Simulation summary

Compound; Space group; System; Functional; Remark; Result; observed
NbVN2; Pmm2; +1.5% uniaxial strain along [010]; r²SCAN; -; mean atomic volume 10 A^3/atom; -
TiMoWO₉; P4mm; -; r²SCAN; doubtful; "mean nearest-neighbour distance 1.834 Å; length of lattice vector c 11.75 Å; W-site bond length averaged over the 6 nearest neighbours 1.903 Å"; -
Fe5Ga2Si; I4/mmm; +1.5% biaxial strain in the (001) plane; PBEsol; -; "energy difference ΔE with respect to the unstrained lattice 5.261 meV per atom; average in-plane stress (σxx + σyy)/2 (tensile > 0) 5.204 GPa"; -
Pd₄Te₃SeCl₈; Cm; -; HSE06+D3(BJ); doubtful: it includes the strain energy of another functional's geometry; formation energy -0.5 eV/atom; -
orthorhombic Ba₂In₂O₅; -; -; r²SCAN; -; "cell length a 16.71 Å; b lattice parameter 6.144 Å; length of lattice vector c 5.989 Å; volumetric mass density 6.311 g cm⁻³; mean nearest-neighbour distance 2.218 Å; min. Ba–1NN distance 2.645 Å"; a = 16.754, b = 6.105, c = 5.973 Å (diffraction, on the paper's own axes)
TiNb3Co7Cu; R3m; -4.5% uniaxial strain along [11-20], other dimensions held; r²SCAN; -; "mean nearest-neighbour distance 2.395 Å; min. Ti–1NN distance 2.624 Å; d_max from Ti to its first coordination shell 2.858 Å"; -
C₆H₁₂N₂O₈; P-1; -; r²SCAN+D3(BJ); -; mean atomic volume 9 A^3/atom; volume 8.99 Å³/atom (120 K, diffraction)
Pb₂MgZn₃S₆; Pm; keeping the Cd₂MgZn₃S₆ lattice; PBE0-1/3; -; theoretical bandgap energy 3.0 eV; -
Li₂AlGaSe₄; I-4; -; PBEsol; -; "transverse sound velocity vt of the polycrystalline aggregate 2.095 km s⁻¹; θD from elastic constants 245.3 K"; -
AuAlGeSe4; I-4; -; r²SCAN; -; mean atomic volume 25 A^3/atom; -
Lu₂Ru₂O₇; Fd-3m; -; rSCAN; -; net magnetization 0.4 μ_B/atom; -
Ga₂BPAs₂; Imm2; (001) biaxial strain, ε = +1%; evGW0@r²SCAN; -; theoretical bandgap energy 1.1 eV; -